Calculated properties

We ran DFT (r2SCAN) on orthorhombic CsF6V2 in Imma and found that its maximum magnetic moment on an individual atom is 1.94 Bohr magnetons, its net magnetization is 0.41 T and its abs(P(E_F)) is 100 %.

When rhombohedral FeIrO3 in R3c is calculated with DFT (r2SCAN), the maximum magnetic moment on an individual atom is 3.69 Bohr magnetons, the net magnetization is 0.00 T and the energy of the lowest non-ferromagnetic order relative to the ferromagnetic state is -121.1 meV per magnetic atom.

When triclinic AgF6HNi in P-1 is calculated with r2SCAN+U, the maximum magnetic moment on an individual atom is 1.71 Bohr magnetons, the net magnetization is 0.00 T and the energy of the lowest non-ferromagnetic order relative to the ferromagnetic state is -3 meV per magnetic atom.

We ran DFT (PBE) on orthorhombic B6CoCrSc in Pmma and found that its maximum magnetic moment on an individual atom is 1.07 Bohr magnetons, its net magnetization is 0.00 T, its abs(P(E_F)) is 0.0 % and its energy of the lowest non-ferromagnetic order relative to the ferromagnetic state is -34 meV per magnetic atom.

When orthorhombic BrCr2SSe in Pnma is calculated with DFT (r2SCAN), the maximum magnetic moment on an individual atom is 3.35 Bohr magnetons, the net magnetization is 0.00 T and the energy of the lowest non-ferromagnetic order relative to the ferromagnetic state is -12.3 meV per magnetic atom.

We ran r2SCAN+rVV10 on tetragonal MnNbO4 in I41md and found that its maximum magnetic moment on an individual atom is 3.28 Bohr magnetons, its net magnetization is 0.70 T and its energy of the lowest non-ferromagnetic order relative to the ferromagnetic state is 17 meV per magnetic atom.

We ran DFT (r2SCAN) on monoclinic CrO6Pu2V in P21/c and found that its maximum magnetic moment on an individual atom is 4.36 Bohr magnetons, its net magnetization is 0.91 T and its energy of the lowest non-ferromagnetic order relative to the ferromagnetic state is -43 meV per magnetic atom.

When rhombohedral barium nickel vanadate in R-3 is calculated with DFT (PBE), the maximum magnetic moment on an individual atom is 1.42 Bohr magnetons, the net magnetization is 0.00 T and the energy of the lowest non-ferromagnetic order relative to the ferromagnetic state is -96 meV per magnetic atom. In the lab, it shows an ordered moment of 1.55 μB (for Ni, 8 K, neutron powder diffraction).

When RbO3 in P21 is calculated with DFT (r2SCAN), the maximum magnetic moment on an individual atom is 0.29 Bohr magnetons, the net magnetization is 0.00 T and the energy of the lowest non-ferromagnetic order relative to the ferromagnetic state is -1 meV per magnetic atom.

When orthorhombic CuFeO4Si in Fdd2 is calculated with r2SCAN+rVV10, the maximum magnetic moment on an individual atom is 3.71 Bohr magnetons, the net magnetization is 0.00 T and the energy of the lowest non-ferromagnetic order relative to the ferromagnetic state is -61 meV per magnetic atom.

We ran DFT (r2SCAN) on LaPaOF5 in Amm2 and found that its maximum magnetic moment on an individual atom is 0.81 Bohr magnetons, its net magnetization is 0.11 T and its energy of the lowest non-ferromagnetic order relative to the ferromagnetic state is 5 meV per magnetic atom.

We ran r2SCAN+U on rhombohedral CoMn2MoO6 in R3 and found that its maximum magnetic moment on an individual atom is 4.10 Bohr magnetons, its net magnetization is 0.74 T and its energy of the lowest non-ferromagnetic order relative to the ferromagnetic state is -28.5 meV per magnetic atom.

When monoclinic Cl7CrLiMo in C2 is calculated with DFT (r2SCAN) (remark: the magnetic order is undecided), the maximum magnetic moment on an individual atom is 2.73 Bohr magnetons, the net magnetization is 0.00 T and the energy of the lowest non-ferromagnetic order relative to the ferromagnetic state is -15 meV per magnetic atom.

When orthorhombic GaGd3O6 in Cmc21 is calculated with DFT (PBE), the maximum magnetic moment on an individual atom is 6.80 Bohr magnetons, the net magnetization is 0.00 T and the energy of the lowest non-ferromagnetic order relative to the ferromagnetic state is -6 meV per magnetic atom.

We ran r2SCAN+U on orthorhombic iron dichloride in Cmc21 (remark: the magnetic order is undecided) and found that its maximum magnetic moment on an individual atom is 3.61 Bohr magnetons, its net magnetization is 0.00 T and its energy of the lowest non-ferromagnetic order relative to the ferromagnetic state is 0.0 meV per magnetic atom. In experiments on FeCl2 (hexagonal, R-3m), the ordered moment is 4.4 μB (for Fe, neutron diffraction). In experiments on FeCl2 (phase not stated), the saturation magnetisation is 0.758 T (single crystal, along c, 1.3 K, field-induced saturation of a metamagnet).

When monoclinic Cr2Mg3Mn2Se7 in C2/m is calculated with r2SCAN+rVV10, the maximum magnetic moment on an individual atom is 4.35 Bohr magnetons, the net magnetization is 0.00 T, the abs(P(E_F)) is 0.0 % and the energy of the lowest non-ferromagnetic order relative to the ferromagnetic state is -22 meV per magnetic atom.

We ran r2SCAN+rVV10 on monoclinic CrGa2S4 in C2/m and found that its maximum magnetic moment on an individual atom is 3.27 Bohr magnetons and its net magnetization is 0.00 T.

When tetragonal Cu2O4PdSr in P4/mmm is calculated with DFT (r2SCAN), the maximum magnetic moment on an individual atom is 0.46 Bohr magnetons, the net magnetization is 0.01 T, the abs(P(E_F)) is 56 % and the energy of the lowest non-ferromagnetic order relative to the ferromagnetic state is -60.1 meV per magnetic atom.

We ran r2SCAN+U on Li2Fe2MoO5 in P-1 and found that its maximum magnetic moment on an individual atom is 3.91 Bohr magnetons, its net magnetization is 1.08 T and its energy of the lowest non-ferromagnetic order relative to the ferromagnetic state is -82 meV per magnetic atom.

When rhombohedral H4LuY2 in R-3m is calculated with DFT (r2SCAN), the maximum magnetic moment on an individual atom is 0.05 Bohr magnetons, the net magnetization is 0.05 T, the abs(P(E_F)) is 10 % and the energy of the lowest non-ferromagnetic order relative to the ferromagnetic state is 10 meV per magnetic atom.

When rhombohedral Ac2MnNiO6 in R-3 is calculated with hybrid DFT (HSE06), the maximum magnetic moment on an individual atom is 2.69 Bohr magnetons, the net magnetization is 0.49 T and the energy of the lowest non-ferromagnetic order relative to the ferromagnetic state is 36 meV per magnetic atom.

We ran DFT (r2SCAN) on Sr2MnReO6 in I4/mmm and found that its maximum magnetic moment on an individual atom is 3.17 Bohr magnetons, its net magnetization is 0.21 T, its abs(P(E_F)) is 77 % and its energy of the lowest non-ferromagnetic order relative to the ferromagnetic state is 50.2 meV per magnetic atom. Measurements on Sr2MnReO6 (double perovskite, P21/c) find a saturation moment per atom of 0.28 μB (4.2 K, at 5 T).

When V3NiSb4 in Cmcm is calculated with DFT (r2SCAN), the maximum magnetic moment on an individual atom is 2.16 Bohr magnetons, the net magnetization is 0.00 T, the abs(P(E_F)) is 0.0 % and the energy of the lowest non-ferromagnetic order relative to the ferromagnetic state is -223 meV per magnetic atom.

We ran r2SCAN+U on Cs2CrI4Br in P4/mmm (remark: the magnetic order is undecided) and found that its maximum magnetic moment on an individual atom is 3.70 Bohr magnetons, its net magnetization is 0.00 T, its abs(P(E_F)) is 0.0 % and its energy of the lowest non-ferromagnetic order relative to the ferromagnetic state is -3 meV per magnetic atom.

We ran DFT (r2SCAN) on Sc3MnCo4 in Im-3m and found that its maximum magnetic moment on an individual atom is 3.43 Bohr magnetons, its net magnetization is 0.53 T, its abs(P(E_F)) is 13 % and its energy of the lowest non-ferromagnetic order relative to the ferromagnetic state is 76.8 meV per magnetic atom.

We ran DFT (r2SCAN) on monoclinic BeHo5Ni3 in C2/m (remark: 4f moments left out) and found that its maximum magnetic moment on an individual atom is 0.07 Bohr magnetons, its net magnetization is 0.03 T, its abs(P(E_F)) is 7 % and its energy of the lowest non-ferromagnetic order relative to the ferromagnetic state is 8 meV per magnetic atom.

When MnFeNi4Ga2 in R-3m is calculated with DFT (r2SCAN), the maximum magnetic moment on an individual atom is 3.69 Bohr magnetons, the net magnetization is 1.06 T, the abs(P(E_F)) is 47 % and the energy of the lowest non-ferromagnetic order relative to the ferromagnetic state is 49 meV per magnetic atom.

We ran r2SCAN+U on Rb2Fe2O5 in C2/m and found that its maximum magnetic moment on an individual atom is 2.98 Bohr magnetons, its net magnetization is 0.00 T and its energy of the lowest non-ferromagnetic order relative to the ferromagnetic state is -77 meV per magnetic atom.

We ran DFT (PBEsol) on tetragonal Fe4P2Zr in P42/mnm (remark: the magnetic order is undecided) and found that its maximum magnetic moment on an individual atom is 0.26 Bohr magnetons, its net magnetization is 0.14 T, its abs(P(E_F)) is 10 % and its energy of the lowest non-ferromagnetic order relative to the ferromagnetic state is 2 meV per magnetic atom.

We ran DFT (r2SCAN) on Gd7Tl3C2 in Cmmm and found that its maximum magnetic moment on an individual atom is 7.04 Bohr magnetons, its net magnetization is 1.99 T, its abs(P(E_F)) is 81 % and its energy of the lowest non-ferromagnetic order relative to the ferromagnetic state is 16 meV per magnetic atom.

We ran DFT (r2SCAN) on kotoite-type trinickel diborate and found that its maximum magnetic moment on an individual atom is 1.66 Bohr magnetons, its net magnetization is 0.00 T and its energy of the lowest non-ferromagnetic order relative to the ferromagnetic state is -9 meV per magnetic atom.

We ran DFT (r2SCAN) on monoclinic CaFeO5Si in C2/c and found that its maximum magnetic moment on an individual atom is 2.98 Bohr magnetons, its net magnetization is 0.00 T and its energy of the lowest non-ferromagnetic order relative to the ferromagnetic state is -43.5 meV per magnetic atom.